Na2Mg(CO3)2 (R-3): theory against experiment

Bulk modulus: calculated: r2SCAN 76 GPa; PBE, Reuss's bound, as under hydrostatic pressure 58.2 GPa; PBEsol, Reuss's bound, as under hydrostatic pressure 65.8 GPa; r2SCAN+rVV10 81 GPa; PBE 61.6 GPa; HSE06, Reuss's bound, as under hydrostatic pressure 65.4 GPa; HSEsol, Reuss's bound, as under hydrostatic pressure 71.4 GPa; PBE0 69.5 GPa; HSE06 68.8 GPa; AM05, Reuss's bound, as under hydrostatic pressure 57.9 GPa; r2SCAN+D4 78.1 GPa; AM05 61.6 GPa; LDA 84.9 GPa; revPBE+D3, Reuss's bound, as under hydrostatic pressure 65 GPa | measured: 68.6 GPa (single crystal, synchrotron single-crystal XRD in a diamond-anvil cell); 71.1 GPa (single crystal, synchrotron single-crystal XRD in a diamond-anvil cell to 13.7 GPa)
Density: calculated: PBE0 2.73 g/cm³; rev-vdW-DF2 2.73 g/cm³; r2SCAN+rVV10 2.81 g/cm³; r2SCAN 2.77 g/cm³; HSE06+D3 2.83 g/cm³; PBEsol 2.749 g/cm³; PBE 2.644 g/cm³; HSE06 2.73 g/cm³ | measured: 2.734 g/cm³ (hexagonal, single crystal)
Volume: calculated: vdW-DF-cx 10.6 Å³/atom; vdW-DF3-opt2 10.43 Å³/atom; HSE06 10.52 Å³/atom; MACE-MPA-0 (machine-learned potential) 11.01 Å³/atom; PBE 10.86 Å³/atom; PBEsol 10.45 Å³/atom; revPBE 11.44 Å³/atom; HSEsol 10.21 Å³/atom; r2SCAN 10.36 Å³/atom; PET-MAD-S 1.6 (machine-learned potential) 10.35 Å³/atom; RPBE 11.55 Å³/atom; PBE0 10.51 Å³/atom; PBE+D3 10.52 Å³/atom; LDA 9.87 Å³/atom | measured: 10.52 Å³/atom (diffraction); 10.54 Å³/atom (diffraction)
Lattice constant a: calculated: r2SCAN+D3 4.911 Å; vdW-DF2 4.994 Å; B3LYP 4.951 Å; LDA 4.869 Å; AM05 4.97 Å; PBEsol 4.946 Å; PBE 4.993 Å; HSEsol 4.9 Å; optB88-vdW 4.952 Å; r2SCAN 4.924 Å; HSE06 4.933 Å; optB86b-vdW 4.954 Å; r2SCAN0 4.895 Å; PBE0 4.932 Å | measured: 4.96 Å; 4.942 Å (diffraction); 4.946 Å (diffraction); 4.938 Å (298 K, synchrotron powder XRD)
Lattice constant c: calculated: optB86b-vdW 16.3 Å; B3LYP 16.6 Å; PBE0 16.46 Å; vdW-DF3-opt2 16.26 Å; HSE06 16.48 Å; PBEsol 16.25 Å; r2SCAN 16.18 Å; r2SCAN+rVV10 16.11 Å; r2SCAN0 16.19 Å; LDA 15.86 Å; rVV10 16.37 Å; PBE 16.61 Å; r2SCANh 16.23 Å; HSE06+D3 16.14 Å | measured: 16.422 Å (diffraction)